Simulation summary

In3GaPAs3 (space group R3m) by DFT-PBE -> formation energy per atom -0.23 eV/atom
Pb2SnTiO6 (space group Pmm2) by DFT-HSE06 -> calculated direct band gap 3.088 eV
LaLuO3 (space group P3m1), same cell size and shape as LaScO3 by DFT (LDA) (remark: doubtful) -> directionally averaged hole effective mass (harmonic mean) 2.259 m₀
hexagonal BN, +1% equibiaxial strain in (0001) by rev-vdW-DF2 (remark: without LO-TO splitting) -> highest optical phonon frequency at Γ 1292 cm⁻¹ [experiment: unstrained BN (hexagonal, AA' stacking, P63/mmc): highest zone-centre phonon 1366 cm⁻¹ (Raman spectroscopy)]